DFT results

Compound, Symmetry, Case, Theory, Remark, Result, observed
Pd2AgAu, P2/m, -, HSE06, without LO-TO splitting, highest-frequency Γ mode without LO–TO splitting 197 1/cm, -
Ba4PTe2I, I4/mmm, -, LDA, -, me* 0.29 mₑ, -
CaAgTeCl, R-3m, -, rVV10, without LO-TO splitting, highest-frequency Γ mode without LO–TO splitting 210 1/cm, -
Al1 In1 Sn2, "P4/mmm, #123", -, rev-vdW-DF2, -, N(E) within ~0.2 eV of EF 0.461 states/eV per atom, -
HfNbN2, P-3m1, 2 + 2 superlattice, r2SCAN, -, electron-phonon resistivity at 300 K 66 micro-ohm cm, -
As1 Sc1 Te1 Y1, "R3m, #160", -, OFR2, -, heat of formation -1.5 eV per atom, -
CsPS2, R-3m, -, TASK, -, directionally averaged hole effective mass (harmonic mean) 0.614 mₑ, -
anatase HfO2, I41/amd, -2% uniaxial strain along [001], r2SCAN, -, V/N 14 Å3/atom, unstrained HfO2 (P21/c): volume = 11.53 Å³/atom (diffraction)